Computed values

| formula | space group | system | method | result | experimental value |
|---|---|---|---|---|---|
| orthorhombic Pb2K2Si2O9 | No. 63 | - | DFT (r2SCAN) | r2SCAN-calculated ε_inf 3.40 | - |
| Na2IrH7 | Cmcm | - | DFT (r2SCAN) | enthalpy of formation -0.37 eV per atom | - |
| hexagonal YbSi2 | No. 191 | - | DFT (r2SCAN) | magnetic moment 0.00 μB/atom | - |
| orthorhombic MoCrBr6 | No. 43 | - | PBE, unrelaxed | PBE average altermagnetic splitting 0.113 eV; maximum altermagnetic spin splitting (PBE) 0.64 eV; maximum local magnetic moment (PBE) 2.58 μ_B | - |
| hexagonal Sn6Mn6Li | No. 191 | - | DFT (r2SCAN) | cell volume per atom 19.1 Å³ per atom | - |
| 2H-TaSe2 | - | - | rev-vdW-DF2 | enthalpy of formation -0.81 eV per atom | - |
| PaCo2Si2 | I4/mmm | - | DFT (r2SCAN) | cell volume per atom 14.7 Å³ per atom | - |
| orthorhombic SnSrRaO4 | No. 39 | - | DFT (r2SCAN) | enthalpy of formation -2.54 eV per atom | - |
| orthorhombic Al3Tl2K2F13 | No. 55 | - | a learned potential, on a structure that the potential relaxed and DFT didn't | MLIP-relaxed volume (no DFT relaxation) 14.18 Å³ per atom; energy of formation ΔE_f from a machine-learned interatomic potential at the geometry optimized with that potential rather than DFT -3.348 eV per atom; MLIP energy above competing phases (MLIP-relaxed structure, no DFT relaxation) 21 meV atom⁻¹ | - |
| tetragonal Ag2RbSbTe4 | No. 121 | - | hybrid DFT (HSE06) | computed band gap 0.28 eV | - |
| hexagonal CuCs3O3 | No. 189 | - | a learned potential, on a structure that the potential relaxed and DFT didn't | MLIP-relaxed volume (no DFT relaxation) 23.84 Å³ per atom; energy of formation ΔE_f from a machine-learned interatomic potential at the geometry optimized with that potential rather than DFT -1.105 eV per atom; MLIP energy above competing phases (MLIP-relaxed structure, no DFT relaxation) 100 meV atom⁻¹ | - |
| tetragonal Na2RbBN2 | No. 139 | - | DFT (r2SCAN) | cell volume per atom 15.7 Å³ per atom | - |
| rhombohedral Mn3Mg2O8 | No. 166 | - | r2SCAN+U | crystal density 4.01 g/cm3 | - |
| monoclinic AsTeI | No. 12 | - | r2SCAN+rVV10 | magnetic moment 0.00 μB/atom | - |
| hexagonal CuYSi | No. 194 | - | DFT-PBEsol | magnetic moment 0.00 μB/atom | - |
| monoclinic CuLi4O2F3 | No. 12 | - | hybrid DFT (HSE06) | computed smallest direct gap 3.19 eV | - |
| hexagonal SnV4C3 | No. 194 | - | DFT-PBE | cell volume per atom 11.2 Å³ per atom | - |
| trigonal SbSiI7 | No. 147 | - | r2SCAN+rVV10 | cell volume per atom 42.9 Å³ per atom | - |
| CuAu-ordered Ga2SbAs | P-4m2 | - | DFT (r2SCAN) | crystal density 5.43 g/cm3; cohesive energy 3.08 eV per atom | - |
| tetragonal NiMn2Li3P3 | No. 129 | double counting: fixed, kelvin: 600 | PBEsol+DMFT at 600 K with a fixed double counting, paramagnetic | PM-state E_gap (DMFT) 0.0 eV; largest PM-state long-lived site magnetic moment along one axis calculated with DMFT 3.6 μ_B; largest instantaneous local magnetic moment along one axis from DMFT 3.72 μ_B | - |
| orthorhombic NiSi3P4 | No. 31 | - | DFT-PBE | cell volume per atom 17.7 Å³ per atom | NiSi3P4 (I-42m): volume = 17.22 Å³/atom (diffraction) |
| hexagonal TlSbO3 | No. 186 | - | r2SCAN+rVV10 | enthalpy of formation -1.18 eV per atom | - |
| rhombohedral BiLiSe2 | No. 166 | - | r2SCAN+rVV10 | magnetic moment 0.00 μB/atom | - |
| orthorhombic perovskite EuCsBr3 | No. 62 | - | DFT (r2SCAN) | magnetic moment 1.40 μB/atom | - |